Calculations on PtAuBiSn [P3m1] with GGA-PBE yield a mean atomic volume of 23.9 Å³/atom.
Calculations on PbSnS2 [Amm2] with GGA-PBEsol yield a mean atomic volume of 24.0 Å³/atom.
With PBE+D3(BJ), we obtain for Hf3S3TeSe2 [C2/m] a mean atomic volume of 23.7 Å³/atom.
Calculations on orthorhombic Cd2Hg2Zn4P4Br3Cl [Fmm2] with GGA-PBEsol yield a mean atomic volume of 25.4 Å³/atom.
With SevenNet-0 (machine-learned potential), we obtain for orthorhombic ordered Ga0.2Al0.8As [Imm2] a mean atomic volume of 23.6 Å³/atom.
Calculations on orthorhombic K2Au2GeSe4 [Fddd] with MACE-MPA-0+D3(BJ) (machine-learned potential) yield a mean atomic volume of 27.7 Å³/atom.
With GGA-PBE, we obtain for trigonal Au3AgIn [P3m1] a mean atomic volume of 21.0 Å³/atom.
As measured, Si3N4 (P63/m) has a volume of 10.39 Å³/atom (200 K, diffraction). Calculations on β-Si3N4 with GGA-PBEsol yield a mean atomic volume of 10.5 Å³/atom.
With MACE-MPA-0 (machine-learned potential), we obtain for tetragonal NbW3 [P4/mmm] a mean atomic volume of 16.5 Å³/atom.
With r²SCAN, we obtain for tetragonal ordered NaBr0.5Cl0.5 [P4/mmm] (remark: doubtful: the differences between the cells may be largely numerical noise or rounding) a mean atomic volume of 23.7 Å³/atom.
Calculations on trigonal ordered InAs0.5P0.5 [P3m1] with SevenNet-0 (machine-learned potential) yield a mean atomic volume of 27.8 Å³/atom.
Calculations on BaSrTi2O6 [I4mm] with SevenNet-0 (machine-learned potential) yield a mean atomic volume of 13.0 Å³/atom.
With GGA-PBEsol, we obtain for hexagonal Mn3Ir [P63/mmc] a mean atomic volume of 11.3 Å³/atom.
As measured, SnSe (Fm-3m) has a volume of 27.27 Å³/atom (diffraction). Calculations on NaCl-type SnSe with AM05 yield a mean atomic volume of 26.4 Å³/atom.
With GGA-PBEsol, we obtain for tetragonal GaAl4As4P [I-4] a mean atomic volume of 22.4 Å³/atom.
Calculations on pyrochlore Y2Hf2O7 [Fd-3m] with GGA-PBE yield a mean atomic volume of 13.2 Å³/atom.
Measurements on CaWO4 (I41/a) find a volume of 13.04 Å³/atom (298 K, diffraction). Calculations on scheelite-type CaWO4 with GGA-PBE yield a mean atomic volume of 13.6 Å³/atom.
Measurements on ZnSiO3 (C2/c) find a volume of 11.05 Å³/atom (diffraction). Calculations on orthorhombic ZnSiO3 [Ibam] with GGA-PBEsol yield a mean atomic volume of 14.0 Å³/atom.
With PET-OMat-S+D3(BJ) (machine-learned potential), we obtain for InAlSe3 [R3c] a mean atomic volume of 22.7 Å³/atom.
Measurements on MgCu2O3 (Pmmn) find a volume of 9.94 Å³/atom (diffraction). With MACE-MPA-0 (machine-learned potential), we obtain for güggenite (MgCu2O3) a mean atomic volume of 10.4 Å³/atom.
In the lab, MgTe (P63mc) shows a volume of 33.00 Å³/atom (diffraction). With LDA, we obtain for wurtzite MgTe a mean atomic volume of 33.1 Å³/atom.
Calculations on Ta2ZnSi [Pmmm] with GGA-PBEsol yield a mean atomic volume of 15.3 Å³/atom.
Calculations on orthorhombic InGaAsSb [Pmn21] with GGA-PBEsol yield a mean atomic volume of 28.2 Å³/atom.
With GGA-PBEsol, we obtain for rhombohedral ScGaO3 [R3c] a mean atomic volume of 10.6 Å³/atom.